At the PET-OMat-S (machine-learned potential) level, the (001) NiFe surface [No. 51] (film 4.3 angstroms in thickness) shows a surface energy γ of 2.06 J m⁻².

At the PET-OMat-S (machine-learned potential) level, Na6ZnSn2 [No. 12] shows an average volume per atom of 29.0 Å³/atom. Measurements on it find a volume of 28.26 Å³/atom (293 K, diffraction).

According to PBE0@PBE, the (110) vacancy-ordered double perovskite Cs2PtBr6 surface (film 11.3 angstroms in thickness) has a valence band maximum below the vacuum level of 7.56 eV.

According to SevenNet-l3i5+D3(BJ) (machine-learned potential), InGa5P6 [P3m1] has an enthalpy of formation of -0.34 eV atom⁻¹.

According to DFT (PBE), Ti2GeO6 [No. 5] has an average distance from Ge to its 4 nearest neighbors of 1.761 Å and an average distance from Ti to its 4 nearest neighbors of 1.817 Å.

At the DFT-LDA level, a 2D slab of BN [No. 187] (5-layer slab) shows a valence band maximum below the vacuum level of 6.06 eV.

According to DFT-LDA, the (100) surface of CdZn4S5 [I-4m2] (5.9 Å film) has an electron affinity (EA) of 3.94 eV.

At the DFT-LDA level, Cd3HgZn4Se8 [No. 160] shows an electron effective mass m* of 0.05 m_0.

At the DFT-LDA level, Zn substituting for Al (next to 4 P) in Al2PAs [P-4m2] (1 in 16) (remark: doubtful: it includes the strain energy of another functional's geometry) shows a ΔE_sub of 1.54 eV.

At the r2SCAN meta-GGA level, K3RbNa4Te4 [No. 215] shows an electron effective mass m* of 0.28 m_0.

At the DFT (PBEsol) level, a chlorine dopant on a carbon site (Cl(C)) (site 3 of 3) in Hf6C5 [No. 12] (6.67% Cl doping) shows a density of states within about 0.4 eV of the Fermi energy of 0.276 states/eV per atom.

At the DFT (PBEsol) level, the (11-20) WC-type MoN surface (film 7.1 angstroms in thickness) shows a surface energy γ of 2.30 J m⁻².

At the DFT (PBEsol) level, the (11-20) TiSiC2 surface [No. 160] (film 4.8 angstroms in thickness) shows a surface energy γ of 2.27 J m⁻².

According to DFT (PBEsol), TaFe [No. 221] has a net spin moment of 0.44 Bohr magnetons per atom.

According to PW91, A15 Nb3Sn has an average volume per atom of 19.0 Å³/atom. Experimentally, Nb3Sn (Pm-3n) has a volume of 18.42 Å³/atom (diffraction).

At the AM05 level, the (10-10) 4H-SiC surface (hydrogen-terminated film, 8.1 Å thick) shows an electron affinity (EA) of 2.27 eV.